Formula  Space group  System  Method  V/N [A^3/atom]  measured
Co2Ru2YLaB4  C222  under uniaxial strain of -0.75% in the [100] direction  CHGNet 0.3.0 (machine-learned potential)  13.6  -
Al4PAs2Sb  R3m  under uniaxial strain of +2% in the [0001] direction  GFN1-xTB (tight binding)  22.6  -
Al2GaN3  Imm2  -  HSE06 hybrid DFT  10.7  -
Ti2C (dititanium carbide)  P-3m1  -  r2SCAN meta-GGA  13.3  -
PdGe (palladium monogermanide)  P4/nmm  -  r2SCAN+rVV10  15.5  PdGe (Pnma): volume 15.75 Å³/atom (diffraction)
Ag4Mg2CaSr5  I4/mmm  -  HISS  32.6  -
B2 ScRh  Pm-3m  -  r2SCAN meta-GGA  16.7  volume 16.45 Å³/atom (diffraction)
Ga3AlP4  P-4m2  -  LAK  21.0  -
CuCaGe  P4/nmm  -  HSEsol  19.7  CuCaGe (Pna21): volume 19.46 Å³/atom (diffraction)
W2Ti  P-3m1  -  r2SCAN meta-GGA  15.9  -
GaVF3  Pm-3m  -  r2SCAN meta-GGA  13.9  -
Ca2BaSeO6  R-3  biaxial ε_∥ = +2%, (0001) plane  PET-OMat-S (machine-learned potential)  15.3  -